PBEsol+DMFT predicts that tetragonal Cr2FeGaN (space group P4/mmm) (+1.2% biaxial strain in the (001) plane) has a calculated band gap of 0.0 eV.

M08-HX gives orthorhombic Pb3SnSeTe2S (space group Pmm2) (+1.6% biaxial strain in the (001) plane) (remark: doubtful) a calculated band gap of 2.5 eV.

MGGAC gives monoclinic KInP2S7 (space group C2) (at 0.5 GPa) a calculated band gap of 3.1 eV.

HSE06+D3(BJ) predicts that orthorhombic Lu2SeO5 (space group Aem2) has a calculated band gap of 4.5 eV.

hybrid DFT (HSE06) predicts that monoclinic Sr2Fe2BiAsN (space group Cm) has a calculated band gap of 0.0 eV.

HLE17 gives RbInP (space group C2/m) a calculated band gap of 1.0 eV.

MS2 gives orthorhombic InAl3P3Sb (space group Pmm2) (on the lattice of InAl3P3As) a calculated band gap of 1.0 eV.

LDA (VWN) gives rhombohedral Ge (space group R-3m) a calculated band gap of 0.0 eV.

rev-vdW-DF2 gives monoclinic C2As2F12N2Te4 (space group P2_1/c) (at 4 GPa) a calculated band gap of 1.4 eV.

hybrid DFT (HSE06) predicts that orthorhombic BaRuN3 (space group Cmcm) (on the lattice of CaRuN3) has a calculated band gap of 0.0 eV.

optPBE-vdW predicts that WSn2S4Se2 (space group P-6m2) (on the lattice of WMo2S4Se2) has a calculated band gap of 0.0 eV.

hybrid DFT (HSE06) gives tetragonal Ti5CuNi2 (space group P4/mmm) a calculated band gap of 0.0 eV.

DFT (PBEsol) gives cubic AgInSe2 (space group Fd-3m) a calculated band gap of 0.0 eV. In the lab, AgInSe2 (I-42d) shows a band gap of 1.24 eV (single crystal, 80 K, optical absorption edge).

hybrid DFT (HSE06) gives Zr3TiO8 (space group I-42m) (+1.6% biaxial strain in the (001) plane) a calculated band gap of 5.1 eV.

SOGGA predicts that cubic NbPt3 (space group Pm-3m) (+0.75% uniaxial strain along [001]) has a calculated band gap of 0.0 eV.

DFT (r2SCAN) predicts that BaMgF4 (space group Cmcm) has a calculated band gap of 8.2 eV. In experiments on BaMgF4 (Cmc21), the optical gap is 9.5 eV (absorption onset from transmission and excitation spectra).